1. ThCr2Si2-type PrCo2Si2, biaxially strained by +0.8% in the (001) plane: PBE (remark: doubtful) magnetic moment per atom 0.27 Bohr magnetons per atom
2. Fe5B2Si (space group I4/mcm, #140), -0.75% [001] uniaxial strain: AM05 magnetic moment per atom 1.09 Bohr magnetons per atom [expt.: unstrained Fe5B2Si (tetragonal Cr5B3 type, I4/mcm): saturation moment per atom = 1.133 μB (ceramic, 5 K, SQUID magnetometry)]
3. NaBa2Ni3O6 (space group Fmmm, #69): PBE+U magnetic moment per atom 0.00 Bohr magnetons per atom
4. Ba3Gd2WO9 (space group Immm, #71): PBE+U magnetic moment per atom 0.93 Bohr magnetons per atom
5. NaCrN2 (space group I-42d, #122), biaxially strained by +1.6% in the (001) plane, cell otherwise fixed: AM05 magnetic moment per atom 0.19 Bohr magnetons per atom
6. Mn3PtTe4 (space group C2/m, #12), ferromagnetic: r2SCAN+rVV10 magnetic moment per atom 1.45 Bohr magnetons per atom
7. face-centered cubic Co: LDA magnetic moment per atom 1.44 Bohr magnetons per atom [expt.: saturation moment per atom = 1.7 μB (fcc, approximate value)]
8. Fe2CoPd (space group P4/mmm, #123): optB88-vdW magnetic moment per atom 1.87 Bohr magnetons per atom